Calculated properties

| Compound | Space group | Case | Theory | Result | expt. |
|---|---|---|---|---|---|
| ordered Hf0.5Ti0.5O2 | P4/mmm, tetragonal | - | MACE-MPA-0 (machine-learned potential) | formation energy -3.3 eV/atom | HfTiO4 (orthorhombic alpha-PbO2 type, disordered, Pbcn): formation enthalpy = -2034 kJ/mol (powder, 298 K, oxide-melt solution calorimetry with tabulated oxide enthalpies) |
| rhombohedral lanthanum aluminium oxide | - | - | MACE-MPA-0 (machine-learned potential) | energy relative to the Pm-3m structure -7.03 meV/atom | - |
| tetragonal pentamolybdenum trisilicide | - | biaxial ε_∥ = +3%, (110) plane | GGA-PBEsol | strain normal to the (110) plane -2.006 % | - |
| WC-type molybdenum mononitride | P-6m2, hexagonal | biaxial ε_∥ = +0.8%, (0001) plane | rSCAN | volume 10 Å³/atom | unstrained MoN (P63mc): volume = 10.01 Å³/atom (diffraction) |
| LaInO3 (lanthanum indium oxide) | P3m1, trigonal | - | DFT-LDA | volume 14 Å³/atom | LaInO3 (Pnma): volume = 13.97 Å³/atom (295 K, diffraction) |
| Tl2Li2SnS4 | Ibam, orthorhombic | - | GGA-PBEsol | calculated smallest direct gap 2.057 eV | - |
| ZnSnPAs | I212121 | - | HSE06@PBE | calculated band gap 0.8 eV | - |
| MnO2 (manganese(IV) oxide) | P4_2nm, tetragonal | +0.5% uniaxial deformation along [110] | GGA-PBE | mean electron effective mass 1.38 m_e | - |
| LaSc2S4I | P4/mmm, tetragonal | - | GGA-PBEsol | elastic constant C13 34.11 GPa; elastic constant C33 71.57 GPa; elastic constant C44 6.01 GPa; Poisson's ratio (Hill average) 0.377; longitudinal speed of sound in a polycrystal 4.668 km/s; transverse speed of sound in a polycrystal 2.075 km/s | - |
| MnZnS2 | Cm, monoclinic | +1% biaxial strain parallel to (001), zero out-of-plane strain | HSE | calculated band gap 3.0 eV | - |
| ordered MgS0.75Te0.25 | Pm, monoclinic | +2.25% uniaxial deformation along [010] | PW91 | mean electron effective mass 0.23 m_e | - |
| Zr2HfTiO8 | P1, triclinic | +1% biaxial strain parallel to (100), zero out-of-plane strain | DFT-LDA | mean distance to the nearest neighbour 2.008 Å; shortest distance from Zr to its first shell of neighbours 2.042 Å; longest distance from Zr to its first shell of neighbours 2.237 Å | - |